At the MACE-MPA-0+D3(BJ) (machine-learned potential) level, ordered ZnGa0.5In1.5O4 (No. 166) shows a ΔE_f of -1.77 eV per atom.

According to WC, the hcp yttrium (10-11) surface (8.2 Å film) (remark: doubtful: it includes the strain energy of another functional's geometry) has a specific surface energy of 1.08 J/m2.

According to PET-OMAD-S (machine-learned potential), InBi (P4/nmm) has a mean atomic volume of 29.0 Å³ per atom. Experiment gives it a volume of 29.88 Å³/atom (diffraction).

According to DFT-PBEsol, the (010) surface of ThWB4 (Cmmm) (4.8 Å film) has a DOS within ~0.2 eV of E_F of 0.871 states/eV per atom.

According to DFT-r2SCAN, the (100) surface of Ga4AlP5 (I-4m2) (5.8 Å film) has an ionisation energy of 5.67 eV.

According to DFT-PBEsol, the ordered Ga0.5Al0.5N (100) surface (No. 31) (4.7 Å film) has a nearest-neighbor distance averaged over all atoms of 1.840 Å, a distance between the top and bottom atomic planes of the slab of 3.229 Å and a shortest nearest-neighbor distance of 1.797 Å.

At the PET-OMAD-S (machine-learned potential) level, Li4AlGa3C4 (P-43m) shows a ΔE_f of 0.05 eV per atom.

At the DFT-PBE level, a Ti_i⁰ center in ordered Hf0.5Ti0.5Si (No. 26) (32-atom cell) shows a DOS within ~0.4 eV of E_F of 0.382 states/eV per atom.

According to DFT-PBEsol, the TiMoN2 (10-10) surface (No. 164) (4.9 Å film) has a specific surface energy of 2.12 J/m2.

At the PET-OMAD-S (machine-learned potential) level, the (010) surface of InSn (C2/m) (10.2 Å film) (remark: doubtful) shows a specific surface energy of 0.46 J/m2.

According to AM05+U, MoV3O8 (Cm) has a largest atomic spin magnetic moment of 1.572 μ_B.

At the DFT-PBEsol level, a neutral W-on-Ti antisite (site 2 of 2) in Ti3WSi8 (C2) (36-atom cell, from the pure elements) shows a formation energy E_f of 2.01 eV.